Q: What does DFT (PBEsol) give for RbCuMnS2 [I-4m2] (-0.5% biaxial strain in the (100) plane)?
A: The net magnetic moment μ is 0.00 μB per atom.

Task: estimate the AM05 result for Sr2ZrMnO6 [P4/mmm] (remark: not the ground state; doubtful).
Answer: N(E) within ~0.2 eV of EF 0.205 states/eV per atom and degree of spin polarisation around EF 96.68 %

Q: What does DFT (PBE) give for PdCuTi4 [P4/mmm]?
A: The net magnetic moment μ is 0.28 μB per atom.

Task: estimate the SevenNet-0 (machine-learned potential) result for Zr2VRu3Si3 [Amm2] (uniaxial [001] strain of +1.5%).
Answer: E_strain 1.492 meV per atom and σ_uniaxial (tensile > 0) 2.067 GPa

Q: What does DFT (PBEsol) give for InGaAl4P6 [C222] (uniaxial ε_[010] = +1.5%, ε⊥ = 0)?
A: The average nearest-neighbor distance is 2.391 angstrom, the minimum distance from In to its nearest neighbors is 2.525 angstrom and the longest In bond length in the first coordination shell is 2.525 angstrom.

Task: estimate the DFT (PBEsol) result for a two-dimensional (2D) nanosheet of W2MoS6 (+0.5% equibiaxial in-plane strain).
Answer: CBM depth below vacuum 4.06 eV

Task: estimate the PET-OMat-S (machine-learned potential) result for Fe2SbTe [P-6m2].
Answer: V/N 18.1 Å^3/atom

Task: estimate the DFT (PBEsol) result for carborundum [P3m1].
Answer: bulk elastic modulus 210 GPa
In the lab, SiC (β (3C), F-43m) shows a bulk modulus of 225 GPa (298 K, from elastic constants).

Task: estimate the DFT (PBE) result for HfV2O6 [C222] (magnetic ordering: ferromagnetic).
Answer: N(E) within ~0.2 eV of EF 0.238 states/eV per atom, degree of spin polarisation around EF 96.94 % and maximum site-projected spin moment 0.941 μB

Task: estimate the SevenNet-0 (machine-learned potential) result for a sheet of HfSeTe (+4.8% biaxial strain in its plane).
Answer: E_strain 26.04 meV per atom and mean normal membrane stress (tension positive) 1.847 N/m

Q: What does DFT (PBEsol) give for rutile tin(IV) oxide (remark: without LO-TO splitting)?
A: The highest Γ-point phonon frequency is 733 cm-1.
Measurements on it find a highest zone-centre phonon of 782 cm⁻¹ (rutile, single crystal, B2g, Raman active).

Q: What does DFT (PBE) give for Li2NbAsO6 [R3]?
A: The V/N is 10.8 Å^3/atom.

Task: estimate the PET-OMat-S (machine-learned potential) result for SrScCu10 [P6/mmm] (uniaxial [0001] strain of +1.5%).
Answer: V/N 15.1 Å^3/atom

Q: What does DFT-LDA give for β′-AuZn?
A: The V/N is 14.9 Å^3/atom.
In the lab, it shows a volume of 16.23 Å³/atom (diffraction).

Q: What does SevenNet-0 (machine-learned potential) give for In3Ga2N2As3 [R3m]?
A: The lowest Γ-point phonon frequency excluding acoustic modes (imaginary reported as negative) is 21.66 cm-1.

Task: estimate the LAK result for Ti4AlSi3 [Pm].
Answer: N(E) within ~0.2 eV of EF 0.496 states/eV per atom

Task: estimate the rev-vdW-DF2 result for HfPtSi [F-43m] (uniaxial [001] strain of +2%).
Answer: E_strain 2.985 meV per atom and σ_uniaxial (tensile > 0) 2.564 GPa

Q: What does optB88-vdW give for high quartz (silicon(IV) oxide) (uniaxial [11-20] strain of +2%)?
A: The theoretical direct band gap is 6.322 eV.
As measured, unstrained SiO2 (P42/mnm) has an optical gap of 8.75 eV (single crystal, 290 K, optical absorption threshold).

Q: What does DFT (PBE) give for magnesium zirconium trioxide [Pnma]?
A: The direction-averaged hole mass mh (harmonic mean) is 0.882 mₑ.

Task: estimate the DFT-LDA result for In4ScBAs5N [P3m1] (remark: doubtful: it includes the strain energy of another functional's geometry).
Answer: formation energy -0.09 eV per atom

Q: What does DFT-LDA give for rock-salt HfN [Fm-3m]?
A: The N(E) within ~0.2 eV of EF is 0.285 states/eV per atom.

Q: What does DFT (PBE) give for cubic lead(II) titanate [Pm-3m] (pressure: 6 GPa)?
A: The theoretical direct band gap is 1.608 eV.

Task: estimate the RPBE result for SnGe2SiO8 [P2/m] (+1% equibiaxial strain in (001), other strain components zero).
Answer: theoretical direct band gap 1.587 eV

Task: estimate the DFT (PBE) result for Au7Ag3Sn2Bi3 [P3m1].
Answer: N(E) within ~0.4 eV of EF 0.358 states/eV per atom

Q: What does PET-OMAD-S (machine-learned potential) give for LaMg3Si2 [P6/mmm]?
A: The V/N is 21.5 Å^3/atom.

Task: estimate the DFT (PBEsol) result for CaFeF4 [I4/mcm].
Answer: V/N 12.6 Å^3/atom

Task: estimate the r2SCAN meta-GGA result for LuAl3O6 [R3].
Answer: formation energy -3.42 eV per atom

Q: What does DFT (PBE) give for CsHoMnSe3 [Cmcm]?
A: The V/N is 31.4 Å^3/atom.

Task: estimate the GW (G0W0 from PBEsol) result for Al4Te2SeS [P3m1].
Answer: theoretical direct band gap 2.018 eV

Q: What does DFT (PBEsol) give for K2SrNiN6O12 [Fm-3] (pressure: 1.5 GPa)?
A: The net magnetic moment μ is 0.09 μB per atom.

Q: What does DFT (PBEsol) give for HfZr2SiO8 [C2/m]?
A: The V/N is 11.3 Å^3/atom.

Task: estimate the DFT (PBEsol) result for Ga3AlN2P2 [P3m1] (-2% (11-20) biaxial strain).
Answer: unit cell dimension a 3.465 angstrom, c lattice constant 11.42 angstrom, mass per unit volume 4.480 g/cm^3, average nearest-neighbor distance 2.024 angstrom, minimum distance from P to its nearest neighbors 2.237 angstrom and longest P bond length in the first coordination shell 2.313 angstrom